With r2SCAN meta-GGA, we obtain for KGdPt6B2 [P6/mmm] a shear modulus μ of 31 GPa and a Young's modulus (Y) of 76 GPa.
Calculations on K2BaO2 [I-42d] with r2SCAN meta-GGA yield a net magnetic moment μ of 0.00 μB per atom.
Calculations on F3LiV [Fddd, orthorhombic] with r²SCAN+rVV10 yield a mass density of 3.36 g/cc, a formation energy ΔEcp relative to the most competing phases of 41 meV atom⁻¹ and a cohesive energy of 4.92 eV per atom.
Calculations on N2VW [Pbcm, orthorhombic] with r2SCAN meta-GGA yield a theoretical Eg^dir of 0.36 eV.
With an optimally tuned hybrid (PBE-based, with a spin-orbit correction), we obtain for Cd2GeSe4 [I-4, tetragonal] a theoretical difference between the minimum direct gap and the fundamental gap with the optimally tuned hybrid functional of 0.00 eV.
With r²SCAN+U, we obtain for Cs2MnNaO4 [P2_1/m, monoclinic] a mass density of 4.44 g/cc and a formation energy ΔEcp relative to the most competing phases of -35 meV atom⁻¹.
With DFT (PBE), we obtain for Hf2Co [Fddd] (no spin) a bulk modulus of 131 GPa.
Calculations on ThFe2Si2 [I4/mmm] with r2SCAN meta-GGA yield an E_form of -0.54 eV per atom.
With r2SCAN meta-GGA, we obtain for BaMnF4 [Cmc21] a net magnetic moment μ of 0.00 μB per atom.
With DFT (PBE), we obtain for MnS3 [R-3, rhombohedral] a net magnetic moment μ of 0.00 μB per atom.
Calculations on Br4ClSb [P-1, triclinic] with r²SCAN+D4 yield a volume per atom of 31.9 Å³ per atom.
With r2SCAN meta-GGA, we obtain for Ca5Si2Tl [I4/mcm, tetragonal] an E_form of -0.55 eV per atom.
Calculations on orthorhombic perovskite O3ScTb with DFT (PBE) yield a volume per atom of 12.6 Å³ per atom. In experiments on it, the volume is 12.39 Å³/atom (diffraction).
With DFT (PBE), we obtain for As2Mn6Rb5Sb4 [I4/mmm, tetragonal] an E_form of -0.20 eV per atom.
With G0W0@HSE06, we obtain for BaBi2O6 [P-31m] a min. Eg^dir (G0W0, HSE06 start) of 3.68 eV and a minimum direct gap minus fundamental gap (G0W0 on HSE06) of 0.04 eV. When it is measured, the band gap is 2.6 eV (powder, 295 K, diffuse reflectance).
Calculations on CsAu2As [Cmcm] with HSE06 hybrid DFT yield a theoretical Eg^dir of 1.67 eV.